Within LDA, indium aluminum antimonide (In₂AlSb₃) [P3̄m1] is found to have an electronic density of states near the Fermi level (within about 0.2 eV) of 0.604 states/eV per atom.
BiRuO3 [R3c] was studied in GGA-PBE, where its electronic density of states near the Fermi level (within about 0.2 eV) equals 0.697 states/eV per atom.
titanium aluminum nitride (Ti₃AlN₄) [Pm3̄m] was studied in LDA, where its electronic density of states near the Fermi level (within about 0.2 eV) equals 0.384 states/eV per atom.
L12 TiZn₃ was studied in LDA, where its electronic density of states near the Fermi level (within about 0.2 eV) equals 0.749 states/eV per atom and its average vF equals 3.677 10⁵ m/s.
tin lead silicide (Sn₆PbSi₃) [Cm] (-4.5% [100] uniaxial strain) was studied in r²SCAN, where its electronic density of states near the Fermi level (within about 0.2 eV) equals 0.035 states/eV per atom, its strain energy per atom equals 18.42 meV/atom and its σ (uniaxial, tension positive) equals -4.216 GPa.
lead selenide (PbSe) [Pm3̄m] was studied in vdW-DF-cx (remark: doubtful), where its electronic density of states near the Fermi level (within about 0.2 eV) equals 0.387 states/eV per atom.
strontium iridium oxide (Sr₂IrO₄) [I4/mmm] was studied in GGA-PBE, where its electronic density of states near the Fermi level (within about 0.2 eV) equals 0.554 states/eV per atom.
Within r²SCAN, titanium niobium nitride (TiNbN₂) [P6̄m2] (+1% [0001] uniaxial strain) is found to have an electronic density of states near the Fermi level (within about 0.2 eV) of 0.444 states/eV per atom and an average vF of 3.689 10⁵ m/s.
Within r2SCAN+rVV10, tin magnesium selenide (SnMgSe₂) [P6̄m2] (remark: doubtful) is found to have an electronic density of states near the Fermi level (within about 0.2 eV) of 0.053 states/eV per atom.
Cu₃Pb intermetallic [P6̄m2] (lattice parameters set to Cu₃Ge values) was studied in GGA-PBEsol, where its electronic density of states near the Fermi level (within about 0.2 eV) equals 0.287 states/eV per atom and its average vF equals 9.933 10⁵ m/s.
Within GGA-PBEsol, scandium aluminum carbide (Sc₃AlC) [Pm3̄m] (lattice parameters set to Ti₃AlC values) (remark: doubtful) is found to have an electronic density of states near the Fermi level (within about 0.2 eV) of 0.266 states/eV per atom.
Within r²SCAN, ordered Ta₀.₅Nb₀.₅N [Cm] is found to have an electronic density of states near the Fermi level (within about 0.2 eV) of 0.233 states/eV per atom.
Zr₂Ag intermetallic [I4/mmm] was studied in GGA-PBE, where its electronic density of states near the Fermi level (within about 0.2 eV) equals 0.624 states/eV per atom and its average vF equals 4.074 10⁵ m/s.
orthorhombic PdSi (biaxially strained by -0.75% in the (001) plane) was studied in rev-vdW-DF2, where its electronic density of states near the Fermi level (within about 0.2 eV) equals 0.287 states/eV per atom.
Within GGA-PBEsol, TiTaNbN3 [I4mm] is found to have an electronic density of states near the Fermi level (within about 0.2 eV) of 0.444 states/eV per atom, a Drude plasma energy ħω_p averaged over directions of 9.296 eV, an intraband plasma energy for polarisation parallel to the basal plane of 9.772 eV, an intraband plasma frequency ωp (E ∥ c) of 8.262 eV, a direction-averaged ρλ of 5.076 10⁻¹⁶ Ω m² and a ρλ perpendicular to the c-axis of 4.653 10⁻¹⁶ Ω m².
Within GGA-PBE, vanadium silicide (VSi₃) [Pm3̄n] is found to have an electronic density of states near the Fermi level (within about 0.2 eV) of 0.562 states/eV per atom, a spin polarization P close to the Fermi level of -59.52 % and a largest on-site spin moment of 1.068 Bohr magnetons.
Within GGA-PBE, cobalt platinum palladium silicide (CoPtPd₂Si₄) [Pm] (+1% [010] uniaxial strain) is found to have an electronic density of states near the Fermi level (within about 0.2 eV) of 0.250 states/eV per atom.
Within GGA-PBEsol, LiCaGa intermetallic [P6̄m2] is found to have an electronic density of states near the Fermi level (within about 0.2 eV) of 0.841 states/eV per atom.
Within GGA-PBE, hcp Co [P6₃/mmc] (+1.6% (0001) biaxial strain, out-of-plane dimension fixed) is found to have an electronic density of states near the Fermi level (within about 0.2 eV) of 0.901 states/eV per atom, an average vF of 3.265 10⁵ m/s, a spin polarization P close to the Fermi level of -65.49 %, a largest on-site spin moment of 1.701 Bohr magnetons and a ⟨σ∥⟩ (tension positive) of 7.403 GPa. Experimentally, unstrained Co (P63/mmc) has an ordered moment of 1.71 μB (powder, for Co).
Within PBE+D3(BJ), Se [Pm-3m] is found to have an electronic density of states near the Fermi level (within about 0.2 eV) of 0.486 states/eV per atom, an average vF of 16.11 10⁵ m/s and a total energy with respect to the P3221 structure of 109.6 meV/atom.
Within RPBE, rhombohedral NaNiO₂ is found to have an electronic density of states near the Fermi level (within about 0.2 eV) of 0.538 states/eV per atom, an average vF of 1.345 10⁵ m/s, a spin polarization P close to the Fermi level of 100 % and a largest on-site spin moment of 0.786 Bohr magnetons. In experiments on NaNiO2 (monoclinic Jahn-Teller distorted layered structure, C2/m), the ordered moment is 1 μB (powder, for Ni, neutron diffraction).
Within GGA-PBE, ZnPb₃ intermetallic [P6₃/mmc] is found to have an electronic density of states near the Fermi level (within about 0.2 eV) of 0.484 states/eV per atom and a total energy with respect to the Fm3̄m structure of -1.76 meV/atom.
ZrW2MoN4 [P2/m] (+1.6% uniaxial strain along [100]) was studied in GGA-PBE (remark: doubtful: the k-mesh, or the interpolation on it, may be too coarse), where its electronic density of states near the Fermi level (within about 0.2 eV) equals 0.422 states/eV per atom.
Within GGA-PBE, Mg₆As₃Bi [R3̄m] is found to have an electronic density of states near the Fermi level (within about 0.2 eV) of 0.164 states/eV per atom.